Computed values

AgZnInTe3 (Cm, no. 8) by HSEsol → formation energy from the elements -0.4 eV/atom
TlCl3 (C2/m), no spin by r2SCAN+rVV10 → ρ 4.66 g/cm^3, cohesive energy 2.48 eV/atom [expt.: TlCl3 (C2/m): density 4.7 g/cm³ (298 K), cohesive energy 2.23 eV per atom (heats of formation)]
half-Heusler YAuSn by DFT (r2SCAN) → net magnetic moment μ 0.0 μB/atom
YCu2Zn9 (I41/amd) by DFT (PBEsol) → net magnetic moment μ 0.0 μB/atom
stannite CuZn2GaS4 by hybrid DFT (HSE06) → HSE06 hole complexity factor 1.2, m_h* in the lightest direction (HSE06) 0.87 mₑ, m_h* in the heaviest direction (HSE06) 1.01 mₑ, min[E_VB1(k) − E_VB2(k)] for the top two valence bands near the VBM (HSE06) 0.04 eV, assured hole Fermi surface complexity factor (HSE06) 1.2, assured hole density-of-states effective mass (HSE06) 1.10 mₑ
CdZn2S3 (Cmc21, no. 36) by r2SCAN+rVV10 → V/N 21 Å3/atom
Zr5CdBi3 (P63/mcm, no. 193), (11-20) slab by DFT (r2SCAN) → E_vac − E_F 3.7 eV
CuCd2InSe4 (I-42m) by hybrid DFT (HSE06) → calculated smallest direct band-gap energy E_g,dir 1.04 eV, calculated E_gap with SO coupling 0.96 eV, ρ 5.55 g/cm^3, decomposition energy (negative if stable) 8 meV/atom [expt.: CuCd2InSe4 (alloy, F-43m): band gap 1.05 eV]
DyUN2 (R-3m, no. 166) by hybrid DFT (HSE06) (remark: 4f levels left out) → calculated band-gap energy 0.0 eV
CaScTi(PO4)3 (R3c, no. 161), (01-12) slab by r2SCAN+U → specific surface energy 0.8 J/m^2
Cs3MgF5 (P4/mmm, no. 123) by DFT (r2SCAN) → ⟨γ⟩_Wulff 0.20 J/m^2, surface area fraction of the dominant form on the equilibrium crystal shape 56 %, particle flatness (Wulff model) 2.36, elongation of the crystal's equilibrium form 1, sphericity of the equilibrium crystal shape 0.76, E_f of a 5 nm nanoparticle -3.186 eV/atom
CoTi2S4 (C2/m, no. 12) by DFT (r2SCAN) → largest site-resolved magnetic moment 1.76 μ_B, saturation magnetic polarisation J_s 0.00 T, unsigned degree of spin polarisation at E_F 0.00 %, ferromagnetic stabilization energy relative to the lowest competing magnetic order -26.3 meV per magnetic atom
Ruddlesden-Popper Ba2ZrO4, (001) slab by the study of adsorption in HSE06 (starting from r2SCAN's structures) → HSE06 adsorption energy of F 0.79 eV
Ca2CrO4 (Pna21) by r2SCAN+U (remark: the magnetic order is undecided) → net magnetic moment μ 0.0 μB/atom
Y6GaS4 (Cmcm, no. 63) by DFT (PBEsol) → ρ 4.99 g/cm^3, Fermi-level density of states 0.54 per eV per atom
ordered ZnSe0.8S0.2 (I-4, no. 82), (210) slab by DFT (r2SCAN) → r2SCAN molecular adsorption energy of H2 -0.05 eV
SrPb3S4 (Pm-3m, no. 221), neutral S vacancy, S-rich chemical potentials by r2SCAN+rVV10 → formation enthalpy 2.5 eV
Ba7Cr(O2)8 (Cm, no. 8) by PBE0 → formation energy from the elements -1.8 eV/atom
Hf36SnSi17C18 (P-6m2, no. 187) by DFT (PBEsol) → V/N 15 Å3/atom
Ta3C (R-3m, no. 166), Te in dilute solid solution by DFT (r2SCAN) → ΔH_sol(Te on C site) 6.42 eV, E_sol(Te_C) at the solubility limit 7.24 eV, Te_C defect relaxation volume ΔV_rel 21.6 Å³
MgAu2 (I4/mmm, no. 139) by DFT (r2SCAN) → elastic shear modulus 22 GPa, modulus of elasticity in tension 62 GPa
NaAu2Zn9 (I41/amd, no. 141), (210) slab by DFT (r2SCAN) → specific surface energy 0.8 J/m^2
BaGa (R-3m) by vdW-DF-cx → interlayer sliding barrier 0.51 meV Å⁻², energy barrier for interlayer sliding at the more resistant gap if two exist 0.51 meV Å⁻²
ZnInAsSe (R3m, no. 160), interstitial Co by the study of a defect (r2SCAN+rVV10, against HSE06's band edges) → defect formation energy for a midgap Fermi level, minimized over the allowed atomic chemical potentials 1.81 eV, interstitial formation energy at mid-gap (elemental reference) 1.81 eV
LaMgNi3B (P6/mmm, no. 191) by r2SCAN+rVV10 → ρ 6.79 g/cm^3, decomposition energy (negative if stable) 25 meV/atom, cohesive energy 4.85 eV/atom, Fermi-level density of states 0.47 per eV per atom
Fe-langasite Sr3Fe3TaSi2O14 by PBE0 → calculated smallest direct band-gap energy E_g,dir 5.15 eV, calculated E_gap with SO coupling 4.95 eV, ρ 4.79 g/cm^3, decomposition energy (negative if stable) -1 meV/atom
Ba3Fe3Ge2NbO14 (P321, no. 150) by r2SCAN+U → elastic shear modulus 36 GPa, modulus of elasticity in tension 95 GPa
Pt2CdSb (Fm-3m, no. 225) by r2SCAN+rVV10 → ρ 14.41 g/cm^3, decomposition energy (negative if stable) 209 meV/atom, cohesive energy 4.26 eV/atom, Fermi-level density of states 0.25 per eV per atom
NaBa3VO6 (R-3c, no. 167) by hybrid DFT (HSE06) → calculated band-gap energy 3.4 eV
Zn3GaO3N (P3m1, no. 156), (01-11) slab by DFT (r2SCAN) → specific surface energy 1.7 J/m^2
SrSn3Se4 (Pm-3m) by r2SCAN+rVV10 → net magnetic moment μ 0.0 μB/atom
Sc4SbTe3 (P63/mmc) by r2SCAN+rVV10 → net magnetic moment μ 0.0 μB/atom